DFT results

hybrid DFT (HSE06) predicts that grumiplucite (Bi2HgS4) has a calculated energy band gap of 1.70 eV. In the lab, Bi2HgS4 (C2/m) shows a band gap of 1.41 eV (powder, diffuse reflectance). hybrid DFT (HSE06) predicts that CuZn2AlSe4 in I-4, #82 has a calculated energy band gap of 2.20 eV. G0W0 with spin-orbit coupling gives rhombohedral perovskite lanthanum aluminum oxide a calculated energy band gap of 6.05 eV. As measured, it has a band gap of 5.6 eV (perovskite). hybrid DFT (HSE06) predicts that K2MgGeTe4 in I-42m, #121 has a calculated energy band gap of 1.34 eV. hybrid DFT (HSE06) predicts that ScInS3 in R-3, #148 has a calculated energy band gap of 2.49 eV. r2SCANh predicts that Ba3V4O13 in C2/c has a calculated energy band gap of 4.33 eV. DD-RSH-CAM with spin-orbit coupling gives chalcopyrite ZnSnAs2 in I-42d a calculated energy band gap of 0.76 eV. Experimentally, ZnSnAs2 (I-42d) has a band gap of 0.7 eV. r2SCANh gives BaIn2O4 in P63, #173 a calculated energy band gap of 2.87 eV. Experiment gives BaIn2O4 (monoclinic, P21/c) a band gap of 2.8 eV (powder, diffuse reflectance). hybrid DFT (HSE06) gives Sc3AlO6 in R-3, #148 a calculated energy band gap of 6.29 eV. DFT (r2SCAN) predicts that Ni2ZrGe in P21/c has a calculated energy band gap of 0.00 eV. DFT (r2SCAN) gives Pd14AlSi in P4/mmm, #123 a calculated energy band gap of 0.00 eV. DD-r2SCANH with spin-orbit coupling gives K2Zn3Se4 in Ibam a calculated energy band gap of 3.61 eV. In experiments on K2Zn3Se4 (P2/c), the band gap is 2.97 eV (powder, diffuse reflectance). DD-r2SCANH with spin-orbit coupling gives stannite CuZn2GaS4 a calculated energy band gap of 2.91 eV. HSEsol predicts that BiInTe in Pnma, #62 has a calculated energy band gap of 0.88 eV. hybrid DFT (HSE06) gives CuGaGeS4 in I-4, #82 a calculated energy band gap of 2.08 eV. r2SCAN+D4 gives zirconium monoboride in R-3m, #166 a calculated energy band gap of 0.00 eV. In the lab, ZrB (cubic, Fm-3m) shows a band gap of 0 eV (a metal, no gap). hybrid DFT (HSE06) predicts that perovskite NdRhO3 (remark: 4f levels left out) has a calculated energy band gap of 2.27 eV. HSEsol gives CuInTe2 in I-42d a calculated energy band gap of 1.05 eV. Experiment gives it a band gap of 0.95 eV (chalcopyrite, 298 K). DD-r2SCANH with spin-orbit coupling gives yttrium scandium aluminium garnet in Ia-3d, #230 a calculated energy band gap of 7.44 eV. In the lab, it shows a band gap of 6.0 eV (garnet, 298 K). hybrid DFT (HSE06) predicts that Cu2Ga2Se3S in C2, #5 has a calculated energy band gap of 1.60 eV. Experimentally, CuGaS0.5Se1.5 (alloy, I-42d) has a band gap of 1.87 eV (experimental value quoted from Samanta). DFT (r2SCAN) gives Sc4TiN4 in I4/m, #87 a calculated energy band gap of 0.00 eV. hybrid DFT (HSE06) predicts that Zn2TeS in Cm, #8 has a calculated energy band gap of 2.16 eV. When ZnS0.5Te0.5 (alloy) is measured, the band gap is 2.36 eV. DFT (r2SCAN) gives DyMn2O6 in P-31m, #162 (remark: 4f levels left out) a calculated energy band gap of 0.00 eV. DFT (r2SCAN) gives VNiSi in Pnma a calculated energy band gap of 0.00 eV. hybrid DFT (HSE06) gives CdIn2GeN4 in I-42m, #121 a calculated energy band gap of 1.14 eV. DFT (r2SCAN) gives V5B6 in Cmmm, #65 a calculated energy band gap of 0.00 eV. DFT (r2SCAN) predicts that Hf5Ge3 in I4/mcm, #140 has a calculated energy band gap of 0.00 eV. In the lab, Hf5Ge3 (P63/mcm) shows a band gap of 0 eV (metallic, no gap). hybrid DFT (HSE06) predicts that 3C-carborundum in F-43m, #216 has a calculated energy band gap of 2.22 eV. As measured, SiC (F-43m) has a band gap of 2.3 eV (β, sphalerite, 298 K). an optimally tuned hybrid with spin-orbit coupling gives Zn2SnSiP4 in I-4 a calculated energy band gap of 1.96 eV. DFT (r2SCAN) gives Ti2Nb2C3 in C2/m, #12 a calculated energy band gap of 0.00 eV. DFT (r2SCAN) gives Au4Cd10As in R-3m, #166 a calculated energy band gap of 0.00 eV. DFT (r2SCAN) predicts that Li3Ba2NbN4 in C2/c, #15 has a calculated energy band gap of 2.82 eV.